Simulation summary

formula & symmetry & system & functional & remark & result & measured \\
\hline
V5Fe intermetallic & P4/mmm & at the lattice parameters of Ta5Fe & DFT-LDA & doubtful & N(E) within ~0.2 eV of EF 1.394 states/eV per atom; highest spin magnetic moment among all atomic sites 1.544 Bohr magnetons; spin polarization ratio near the Fermi energy 2.25 % & - \\
BeHgMg2Se4 (beryllium mercury magnesium selenide) & R3m & - & DFT (PBEsol) & - & me* 0.12 mₑ & - \\
C1 N3 Nb2 V2 & P4mm & at the lattice parameters of Ti2Nb2CN3 & DFT (PBEsol) & - & N(E) within ~0.2 eV of EF 0.740 states/eV per atom & - \\
MgIn2SnAs4 & I-42m & - & r2SCAN meta-GGA & - & volume 28.1 Å3/atom & - \\
ordered Mg0.2Cd0.4Zn0.4S & Imm2 & - & TM & - & hole effective mass mh* harmonically averaged over directions 0.503 mₑ & - \\
TiRuPdPt intermetallic & Pmmm & - & MACE-MPA-0 (machine-learned potential) & - & ΔHf -0.58 eV per atom & - \\
H2 I1 La1 & R-3m & - & DFT-LDA & - & me* 1.78 mₑ & - \\
CaAuAl4Ge2 (calcium gold aluminum germanide) & R-3m & - & HSE06 hybrid DFT & - & ΔHf -0.45 eV per atom & - \\
ordered Cs0.25Rb0.75PbBr3 & Pm & - & DFT (PBEsol) & - & one-third of the trace of the high-frequency dielectric tensor 4.128; directionally averaged long-wavelength refractive index 2.032 & - \\
ZrNbSi2Sb2 & P4mm & - & HSE06 hybrid DFT & without LO-TO splitting & highest optical phonon frequency at Γ 343 1/cm & - \\
PbTe & P63/mmc & - & r2SCAN meta-GGA & - & volume 35.4 Å3/atom & PbTe (Fm-3m): volume 33.36 Å³/atom (120 K, diffraction) \\
K2NaAsBr2Cl4 & I4/mmm & - & HSE06 hybrid DFT & doubtful & hole effective mass mh* harmonically averaged over directions 2.257 mₑ & - \\
CdLa2VO6 (cadmium lanthanum vanadium oxide) & R-3 & at the lattice parameters of MgLa2VO6 & HSE06 hybrid DFT & - & highest spin magnetic moment among all atomic sites 0.809 Bohr magnetons & - \\
SrNiCuSi (strontium nickel copper silicide) & R3m & at the lattice parameters of SrNiCuGa & DFT (PBEsol) & doubtful & c-axis Drude plasma frequency 1.765 eV; out-of-plane (c-axis) ρλ product 62.87 10⁻¹⁶ Ω m² & - \\
Mg3Cd2HgS6 (magnesium cadmium mercury sulfide) & C2/m & - & HLE17 & doubtful & hole effective mass mh* harmonically averaged over directions 1.290 mₑ & - \\
Al2 Bi3 Ga1 H3 Rb3 & R3 & - & HSE06 hybrid DFT & - & volume 28.3 Å3/atom & - \\